Simulation summary

Crystal & Symmetry & Method & Remark & Cell volume per atom [Å³/atom] & measured \\
\hline
Sb$_{2}$InSe$_{4}$Cl & P$\bar{1}$ & r²SCAN & - & 27.4 & - \\
TiNb$_{5}$Co$_{6}$ & Immm & PBEsol & - & 13.4 & - \\
Nb$_{12}$Bi$_{3}$Sb & Fm$\bar{3}$ & r²SCAN & - & 19.0 & - \\
Pt3Ag & R-3m & MACE-MPA-0 (machine-learned potential) & - & 15.9 & Pt3Ag (Pm-3m): volume = 14.83 Å³/atom (diffraction) \\
Y$_{4}$Co$_{2}$InGa$_{3}$ & Cm & PET-OMat-S (machine-learned potential) & - & 21.3 & - \\
CoNi$_{4}$Cu$_{5}$ & C2/m & EAM (force field) & - & 11.4 & - \\
SrTiF6 & Fm-3m & PBEsol & - & 19.5 & - \\
SnCl2 & C2/m & LDA & - & 25.1 & SnCl2 (Pnma): volume = 26.49 Å³/atom (diffraction) \\
MgZn$_{2}$Se$_{2}$Te & Cmc2$_{1}$ & MACE-MPA-0 (machine-learned potential) & - & 26.9 & - \\
PbSnSTe & C2/m & r²SCAN & doubtful: the cell's symmetry or starting geometry may have kept it from a lower structure & 29.3 & - \\
CdCu2GeS3Se & Cm & PBEsol & - & 20.2 & - \\
PdPt$_{3}$Te$_{7}$Se & P1 & MACE-MPA-0 (machine-learned potential) & - & 24.5 & - \\
wurtzite cadmium(II) oxide & - & PBEsol & - & 16.1 & CdO (Fm-3m): volume = 12.94 Å³/atom (diffraction) \\
Fe2AsPSe2 & P21 & PBEsol & - & 14.8 & - \\
SnTe5 & P2/m & PBEsol & - & 31.2 & - \\
Heusler ScPd$_{2}$Pb & - & MACE-MPA-0 (machine-learned potential) & - & 18.7 & - \\
La$_{4}$Y$_{4}$Sc & I4/mmm & r²SCAN & - & 34.1 & - \\
Ca$_{4}$InSb & P4/mmm & PBEsol & - & 34.7 & - \\
LaRh$_{4}$Hg & F$\bar{4}$3m & revTPSS & - & 17.5 & - \\
Co3NiAg2Al6 & I4mm & r²SCAN & - & 13.1 & - \\
SrPdAuSi$_{2}$ & I$\bar{4}$m2 & PET-MAD-S 1.6 (machine-learned potential) & - & 19.1 & - \\
Zn$_{2}$MnNbO$_{6}$ & P1 & r²SCANh & - & 10.6 & - \\
Ba$_{2}$SrTaO$_{6}$ & C2/m & r²SCAN & - & 16.4 & - \\
RhPt$_{8}$Al$_{2}$ & C2/m & PBEsol & - & 14.6 & - \\